Q: What does HSE06@PBE give for a sheet of Ge2SSe (space group P21/m) (2 layers)?
A: The ionization energy is 5.21 eV.
When Ge2SSe (alloy, Pnma) is measured, the ionisation energy is 5.6 eV (XPS).

Task: estimate the PET-MAD-S 1.6+D3(BJ) (machine-learned potential) result for Al2InGa3Sb6 (space group Cm, No. 8).
Answer: bulk modulus 50 GPa

Task: estimate the DFT (PBE) result for InGaNAs (space group Pm, No. 6).
Answer: mean distance from In to its nearest neighbour 2.231 Å and mean distance from Ga to its nearest neighbour 1.997 Å

Task: estimate the PBE+D3(BJ) result for NaLiH8N6C6O8 (space group P1, No. 1).
Answer: formation energy -0.92 eV per atom

Task: estimate the r2SCAN meta-GGA result for KNa2BN2 (space group I4/mmm, No. 139).
Answer: lattice constant a 4.204 Å and lattice constant c 10.26 Å
Experiment gives it a = 4.236, c = 10.301 Å (X-ray powder diffraction).

Task: estimate the DFT (PBEsol) result for an O_N center (site 6 of 8) in ordered ZnSi0.75Ge0.25N2 (space group P1, No. 1) (1 out of 16).
Answer: substitution energy -0.10 eV

Q: What does PET-OMat-S (machine-learned potential) give for FeNi2 (space group I4/mmm)?
A: The formation energy is -0.05 eV per atom.

Task: estimate the HSE06@PBE result for the (010) surface of Bi2Se3 (space group Pnma) (6.2 Å film).
Answer: computed smallest direct gap 1.862 eV
Measurements on bulk Bi2Se3 (tetradymite, R-3m) find a band gap of 0.27 eV (298 K).

Task: estimate the PW91 result for the monoclinic Cu2GeS3(0 1 0) surface (16.7 Å thick film).
Answer: computed smallest direct gap 0.540 eV
Experimentally, bulk Cu2GeS3 (Cc) has a band gap of 1.65 eV (powder, 295 K, quantum-efficiency edge).

Q: What does DFT (PBE) give for the B2 CoTi(1 1 0) surface (10.5 Å thick film) (remark: doubtful)?
A: The density of states within about 0.2 eV of the Fermi level is 0.853 states/eV per atom.

Q: What does r2SCAN meta-GGA give for Si2SnC (space group P31m)?
A: The bulk modulus is 112 GPa.

Q: What does SevenNet-0 (machine-learned potential) give for Hf2PtNiGe2 (space group R3m, No. 160)?
A: The bulk modulus is 140 GPa.

Q: What does MEAM (force field) give for MnCo2Ni (space group Pmm2, No. 25)?
A: The lowest optical phonon at the zone centre (negative if imaginary) is 133.9 cm⁻¹.

Q: What does WC give for Ni (space group Im-3m)?
A: The volume is 10.6 Å³ per atom.
Experimentally, Ni (Fm-3m) has a volume of 10.94 Å³/atom (diffraction).

Task: estimate the PET-OMat-S (machine-learned potential) result for a neutral V_In center (site 3 of 3) in ordered In0.375Al0.625Sb (space group Pm, No. 6) (32 atoms per supercell, pure elements as reference).
Answer: formation energy 2.05 eV

Task: estimate the r2SCAN meta-GGA result for the PbFCl(11-20) surface (space group P63/mmc, No. 194) (6.4 Å thick film).
Answer: surface energy 0.41 J/m²

Q: What does DFT (PBE) give for a neutral Cu_i center in Nb3Cl8 (space group P-3m1, No. 164) (Cl-rich limit, 44-atom supercell) (remark: doubtful: it includes the strain energy of another functional's geometry)?
A: The formation energy is 1.69 eV.

Task: estimate the SevenNet-0 (machine-learned potential) result for L10 NiCu (space group P4/mmm).
Answer: formation energy 0.03 eV per atom

Q: What does DFT (PBE) give for the Ga5AlN6(10-10) surface (space group P31m, No. 157) (9.6 Å thick film)?
A: The mean distance to the nearest neighbour is 1.901 Å, the distance between the film's outermost nuclei is 8.086 Å and the shortest distance between two atoms is 1.848 Å.

Q: What does HSE06@PBE give for the tetragonal BaO2(0 0 1) surface (space group I4/mmm, No. 139) (3.5 Å thick film)?
A: The ionization energy is 5.54 eV.

Q: What does DFT (PBEsol) give for the ZrSi2-type HfSi2(0 0 1) surface (9.1 Å thick film) (remark: doubtful)?
A: The density of states within about 0.2 eV of the Fermi level is 0.291 states/eV per atom.

Q: What does r2SCAN meta-GGA give for the (010) surface of Al2GeSiO7 (space group Cm) (3.9 Å film)?
A: The computed band gap is 1.85 eV.

Q: What does HSEsol give for ordered SnS1.5Se0.5 (space group Imm2, No. 44)?
A: The computed widest gap near the Fermi level is 1.341 eV and the computed gap between filled and empty levels is 1.341 eV.

Q: What does HSE06@PBE give for a Ga_C center in LiC (space group Immm, No. 71) (1 out of 16)?
A: The computed gap between filled and empty levels is 1.726 eV, the net spin moment of the cell is 1 μB and the largest spin moment on one atom is 0.189 μB.